DFT results

We ran r2SCAN+U on KNaCoO3 [I4mm] and found that its atomic volume is 14 Å³ per atom. We ran HSE06 on Na2ZnS2 [Ibam] and found that its E_form is -1.1 eV atom⁻¹. We ran HSE06 on Na2CuAs [P63/mmc] and found that its computed minimum direct energy gap is 0.13 eV. When Li4CaZnFe4O10 [P1] is calculated with PET-OMat, harmonic, on a structure that the potential relaxed and DFT didn't, the minimum optical mode frequency at Γ from a machine-learning force field (MLFF, imaginary modes negative) is 113 cm⁻¹, the highest zone-centre mode wavenumber from an ML force field neglecting LO/TO splitting is 662 cm⁻¹, the lowest phonon frequency at cell-doubling wavevectors from a machine-learning potential (negative if imaginary) is 60 cm⁻¹, the largest imaginary phonon frequency from a machine-learning potential (given as negative, 0 if none) is 0 cm⁻¹, the phonon ω_max (MLIP) is 688 cm⁻¹ and the average phonon frequency from a machine-learning interatomic potential is 350 cm⁻¹. When ZrPH [P-6m2] is calculated with r2SCAN+rVV10, the E_form is -1.2 eV atom⁻¹. We ran HSE06 on Mn2TaAs2F3 [Cm] and found that its computed minimum direct energy gap is 0.87 eV. When K2BeSi5S12 [P1] is calculated with r2SCAN+rVV10, the E_form is -1.0 eV atom⁻¹. When HgVF4 [C2/m] is calculated with r2SCAN+U, the mass density is 3.04 g/cm^3 and the energy relative to the most stable decomposition products is 66 meV per atom. We ran r2SCAN on U2BN [R-3m] and found that its E_form is -0.9 eV atom⁻¹. We ran r2SCAN on Gd2AuON [P3m1] and found that its net magnetization is 0.0 μ_B/atom. When NaPb [R-3m] is calculated with r2SCAN, the E_form is -0.2 eV atom⁻¹. Experimentally, NaPb (I41/acd) has a formation enthalpy of -11 kcal/mol (298 K). When CsSbBr6 [F-43m] is calculated with AFQMC on cohesion (against r2SCAN), the AFQMC correction to the cohesive energy is 0.09 eV atom⁻¹. We ran HSE06 on scheelite-type PbWO4 [I41/a] and found that its computed minimum direct energy gap is 4.44 eV and its computed band gap with SOC is 4.07 eV. Measurements on it find an optical gap of 3.8 eV (Urbach fit of room-temperature absorption edge) and a band gap of 3.9 eV (scheelite). When YRu2PtSi2 [Imma] is calculated with r2SCAN, the mass density is 9.39 g/cm^3, the energy relative to the most stable decomposition products is 19 meV per atom, the atomisation energy per atom is 6.20 eV atom⁻¹ and the electronic DOS g(EF) is 0.50 per eV per atom. When Cr(SeO4)F [C2/c] is calculated with r2SCAN+U, the net magnetization is 0.0 μ_B/atom. We ran r2SCAN on rubidium metaphosphate [Cmcm] and found that its net magnetization is 0.0 μ_B/atom.